Computed values

With GGA-PBE, we obtain for Cu2Ga2SSe3 (C2) a cell volume per atom of 21.9 Å3/atom.
Calculations on Nb2TaC3 (Immm) (keeping the TaNb2N3 lattice) with r2SCAN+rVV10 yield a near-Fermi-level density of states (DOS, window half-width ≈ 0.2 eV) of 0.303 states/eV per atom.
With LDA, we obtain for ordered SnS0.5Se0.5 (Pmc21) an incompressibility of 41 GPa.
Calculations on ordered Zn0.25Hg0.75S0.75Te0.25 (Pmm2) (keeping the CdHg3S3Te lattice) with GGA-PBEsol yield an average nearest-neighbor distance of 2.686 angstrom and an average of the 6 shortest interatomic distances from the Zn site of 2.723 angstrom.
Calculations on ordered Hf0.5Zr0.5N (P-6m2) ((0001)-plane biaxial strain: +0.8%) with PET-OMat-S (machine-learned potential) yield a cell volume per atom of 12.1 Å3/atom.
With LDA, we obtain for cubic ZnTe ((111)-plane biaxial strain: -1%) a strain energy per atom of 2.333 meV per atom and a direction-averaged in-plane stress σ_ip (positive for tension) of -1.209 GPa.
Calculations on Ga5InP3As3 (P3m1) (P = 4.5 GPa) with GGA-PBE yield a computed bandgap of 0.83 eV.
With SCAN, we obtain for PbAgPtMn (P-43m) (remark: doubtful: it includes the strain energy of another functional's geometry) a formation energy from the elements of -0.06 eV atom⁻¹.
With GGA-PBE, we obtain for Rh3PrC2 (P6/mmm) a net magnetization of 0.35 μ_B/atom.
With GGA-PBEsol, we obtain for ordered In0.5Al0.5N (P3m1) (+1.5% uniaxial strain parallel to [0001]) an a of 3.305 angstrom, a unit-cell edge length c of 16.50 angstrom, a density ρ of 5.421 g/cm^3, an average nearest-neighbor distance of 1.986 angstrom, a minimum distance from Al to its nearest neighbors of 1.883 angstrom and a longest Al bond length in the first coordination shell of 1.990 angstrom.
Calculations on MnZn2VF10 (P21/c) with PBE+U yield a largest atomic spin magnetic moment of 3.850 Bohr magnetons.
Calculations on VLaO2S (P4/mmm) (P = 4 GPa) with r²SCAN (remark: doubtful) yield a largest atomic spin magnetic moment of 1.596 Bohr magnetons.
With SCAN, we obtain for Pd3Cd3Sb2 (Pm) (+3% biaxial strain in the (010) plane) a total DOS at the Fermi energy of 0.408 states/eV per atom.
With GGA-PBE, we obtain for GaPr3C (Pm-3m) a near-Fermi-level density of states (DOS, window half-width ≈ 0.2 eV) of 3.915 states/eV per atom, a spin polarization ratio near the Fermi energy of 83.54 % and a largest atomic spin magnetic moment of 1.853 Bohr magnetons.
With LDA, we obtain for CoRuGeSi (Pmm2) (on the lattice of CoNiGeSi) a near-Fermi-level density of states (DOS, window half-width ≈ 0.2 eV) of 0.871 states/eV per atom, a Fermi-surface average of v_F of 2.301 10⁵ m/s, a spin polarization ratio near the Fermi energy of -11.41 % and a largest atomic spin magnetic moment of 0.385 Bohr magnetons.
With GGA-PBE, we obtain for Co3HfB2 (R-3m) a largest atomic spin magnetic moment of 0.000 Bohr magnetons.
Calculations on Zn2Sn3MgO6 (Pm) ((001)-plane biaxial strain: -1.5%) with PBE+D3(BJ) yield a computed bandgap of 1.25 eV.
Calculations on Sc2Sb2S3Te3 (C2/m) with LDA (remark: doubtful: it includes the strain energy of another functional's geometry) yield a formation energy from the elements of -0.86 eV atom⁻¹.
Calculations on W2TiTa (P2/m) with GGA-PBEsol (remark: without LO-TO splitting) yield a highest optical phonon frequency at Γ of 271 cm⁻¹.
With GGA-PBE, we obtain for NiCo2Fe3 (P4/mmm) a cell volume per atom of 11.5 Å3/atom.
With LDA, we obtain for Ru3Hf2N5 (I4/mmm) a cell volume per atom of 10.2 Å3/atom.
Calculations on ordered Sn0.4375Ge0.125Si0.4375 (P3m1) (P = 1 GPa) with TPSS yield a computed bandgap of 0.00 eV.
When unstrained ScS (Fm-3m) is measured, the volume is 17.23 Å³/atom (diffraction). Calculations on NaCl-type ScS ((111)-plane biaxial strain: +4.5%) with r²SCAN yield a cell volume per atom of 18.5 Å3/atom.
Calculations on a two-dimensional structure of PtVS2Se2 (keeping the SnPtS2Se2 lattice) with HSE yield a largest atomic spin magnetic moment of 1.380 Bohr magnetons.